- Hf2C (space group P-3m1), on the lattice of Nb2C: DFT (PBEsol) computed VBM–CBM gap 0.00 eV
- Au2Cu (space group Fmmm), I4mm order: EAM (force field) mean atomic volume 14.9 A^3/atom
- Mg2AsBiO6 (space group R3), on the lattice of Mg2ScBiO6: MACE-MPA-0 (machine-learned potential) elastic stiffness constant C44 51.81 GPa, Poisson's ratio ν_H in the Hill approximation 0.299, speed of sound (longitudinal, polycrystalline) 5.753 km/s, shear sound speed (polycrystalline) 3.082 km/s, Debye temperature from elastic constants 447.1 K
- Hg2CuTi-type Mn2CoGe, +3.6% uniaxial strain along [110], other dimensions held: DFT (PBEsol) (remark: doubtful) mean nearest-neighbor separation 2.438 angstrom, shortest Mn–X distance (X in the first shell) 2.436 angstrom, longest Mn–X distance (X = first-shell neighbor) 2.514 angstrom
- RhAl2 (space group Fm-3m): DFT (PBEsol) near-Fermi-level density of states (DOS, window half-width ≈ 0.2 eV) 0.473 states/eV per atom, average electron speed at the Fermi level 8.051 10⁵ m/s, Voigt–Reuss–Hill shear modulus 38.45 GPa, Hill-averaged Young's modulus 105.3 GPa, elastic stiffness constant C11 182.1 GPa, elastic stiffness constant C12 109.7 GPa
- CdMnSe2 (space group R3m): r2SCAN meta-GGA (remark: not the ground state) ρ_calc 4.951 g/cm^3, mean nearest-neighbor separation 2.575 angstrom, a-axis lattice constant 4.267 angstrom, unit cell dimension c 20.76 angstrom, average of the 4 shortest interatomic distances from the Se site 2.608 angstrom
- HfZr4Zn5 (space group P4/mmm), +0.8% uniaxial strain along [100]: HSEsol+SOC near-Fermi-level density of states (DOS, window half-width ≈ 0.2 eV) 0.187 states/eV per atom
- C12Cl8N4S2 (space group C2/m), at 1 GPa: vdW-DF-C09 (remark: doubtful: it relaxed to a cell whose proportions differ from the given one's by over 8%) mean atomic volume 14.9 A^3/atom
- AlBPSb (space group Pm): MACE-MPA-0 (machine-learned potential) B_0 79 GPa
- RbMgBiCl6 (space group P312): DFT-LDA mean atomic volume 29.1 A^3/atom
- antiperovskite La3InN (space group Pm-3m), +1.5% biaxial strain in the (001) plane: SCAN mean atomic volume 27.4 A^3/atom [lab value: unstrained La3InN (Pm-3m): volume = 26.96 Å³/atom (diffraction)]
- Sn2CdTe3 (space group C2/c): r2SCAN meta-GGA average of the 6 shortest interatomic distances from the Cd site 3.093 angstrom
- ScTaRuIn (space group P4mm): AM05 enthalpy of formation -0.30 eV atom⁻¹
- Sr2Fe4GeP3 (space group Amm2), +1.5% shear strain between [100] and [010]: DFT (PBEsol) near-Fermi-level density of states (DOS, window half-width ≈ 0.2 eV) 0.534 states/eV per atom, strain energy per atom 0.925 meV per atom, σ_shear 1.238 GPa
- calcium hafnium sulfide (CaHfS3) (space group R-3): HSE06 hybrid DFT ρ_calc 4.436 g/cm^3, mean nearest-neighbor separation 2.567 angstrom, a-axis lattice constant 6.630 angstrom, unit cell dimension c 18.57 angstrom, average of the 6 shortest interatomic distances from the Ca site 2.837 angstrom
- Al7P2Bi3Sb2 (space group Cm): PET-MAD-S 1.6 (machine-learned potential) mean atomic volume 27.7 A^3/atom
- In5Ga3As8 (space group C2/m): HISS computed VBM–CBM gap 0.00 eV
- Cr3S4 (space group R-3), at 8 GPa: r2SCAN meta-GGA volumetric change -7.888 %
- TiNbRu2Co2 (space group Imm2), +0.75% biaxial strain in the (010) plane: r2SCAN meta-GGA longest Ti–X distance (X = first-shell neighbor) 3.009 angstrom, lattice strain Δd/d_0 of the (010) planes -0.676 %
- silicon carbide (SiC) (space group P3m1), +1% uniaxial strain along [1-100]: HSE06 hybrid DFT computed VBM–CBM gap 2.60 eV [lab value: unstrained SiC (hexagonal, P63mc): band gap = 3.26 eV]
- La3LuPt4Sn2 (space group Amm2): r2SCAN meta-GGA enthalpy of formation -1.19 eV atom⁻¹
- indium monosulfide (InS) (space group Pnnm), +1% uniaxial strain along [001]: r2SCAN meta-GGA effective mass of electrons 0.37 m0 [lab value: unstrained InS (orthorhombic, Pnnm): electron mass = 0.4 m_e]
- MgHgZn2Te4 (space group Aem2): r2SCAN-L (remark: doubtful: it includes the strain energy of another functional's geometry) enthalpy of formation -0.54 eV atom⁻¹
- In2BiSbO8 (space group Immm): HSE06 hybrid DFT computed VBM–CBM gap 1.25 eV